DFT results

formula & symmetry & case & method & remark & calculated bandgap energy [eV] & expt. \\
\hline
ordered AlP$_{0.75}$As$_{0.25}$ & I$\bar{4}$2m & uniaxial [001] strain of +2.4% & DD-r2SCANH & - & 2.2 & - \\
RbYS2 & P63/mmc & - & DFT-HSE06 & - & 3.3 & RbYS2 (R-3m): band gap = 4.04 eV (doped, band edge in photoluminescence excitation) \\
Ga5P2As3 & C2 & on the lattice of In5P2As3 & DFT-r2SCAN & - & 0.0 & unstrained GaAs0.6P0.4 (alloy, F-43m): band gap = 1.91 eV (300 K) \\
La-Pd-Sn compound LaPdSn & P6$_{3}$/mmc & - & DFT-r2SCAN & - & 0.0 & - \\
Si2Ge3C & Imm2 & +2.25% shear strain between [010] and [100] & DFT-HSE06 & doubtful & 0.3 & - \\
rubidium lithium thorium oxide Rb$_{2}$Li$_{2}$ThO$_{4}$ & C2/m & +2.25% (010) biaxial strain, out-of-plane dimension fixed & AM05 & - & 3.4 & - \\
B-divanadium pentoxide & - & - & evGW0@PBEsol & - & 3.1 & V2O5 (Pmmn): band gap = 2.3 eV \\
Mo$_{2}$Te$_{8}$TiW & Pmm2, No. 25 & - & HSE03+SOC & - & 0.0 & - \\
Sb$_{3}$AsO$_{4}$F$_{4}$ & P1 & - & HSE06+D3(BJ) & - & 4.6 & - \\
zirconium phosphide Zr$_{3}$P$_{4}$ & I$\bar{4}$3d & - & DFT-HSE06 & - & 0.0 & - \\
SrGa2Se2Te2 & Cccm & - & PBEsol+D3 & - & 1.0 & - \\
InAl$_{3}$P$_{3}$Bi & P3m1 & pressure: 3 GPa & DFT-HSE06 & - & 0.3 & - \\
sodium yttrium osmium hydride NaYOsH$_{6}$ & F$\bar{4}$3m & pressure: 4 GPa & DFT-HSE06 & - & 4.2 & - \\
bromellite (beryllium monoxide) & - & (10$\bar{1}$0)-plane biaxial strain: -1% & DFT (LDA) & - & 7.7 & unstrained BeO (P63mc): band gap = 10.6 eV \\
calcium yttrium oxide CaY$_{2}$O$_{4}$ & Fd$\bar{3}$m & - & DD-RSH-CAM+SOC & - & 7.4 & - \\
mercury(II) telluride & P4$_{2}$/mnm & - & HSE03 & - & 0.0 & HgTe (zincblende, F-43m): band gap = 0.0 eV (298 K, zero-gap, direct) \\
Lu$_{2}$O$_{2}$Te & P$\bar{3}$m1 & constrained to the Lu$_{2}$O$_{2}$Se lattice & AM05 & - & 0.6 & - \\
lithium fluorosulfate & C2/m & (001)-plane biaxial strain: -1.5% & DD-RSH-CAM & - & 12.1 & - \\
NaAsTe2 & R3m & - & DFT-r2SCAN & - & 0.8 & - \\
ordered In$_{0.5}$Al$_{0.5}$P$_{0.5}$Sb$_{0.5}$ & R3m & - & DFT-HSE06 & - & 0.3 & - \\
ordered Mg$_{0.75}$Hg$_{0.25}$S & Cmmm & - & DFT-r2SCAN & - & 0.6 & - \\
tetragonal LaVO4 & I41/amd & - & DFT-HSE06 & - & 4.7 & LaVO4 (monoclinic monazite, P21/c): band gap = 3.4 eV (powder, 300 K, diffuse reflectance) \\
CsIrTe2 & P-3m1 & - & optB86b-vdW & - & 0.8 & - \\
Zr-Ti-Ag compound ZrTiAg & I4mm & uniaxial [100] strain of -2% & DFT-HSE06 & - & 0.0 & - \\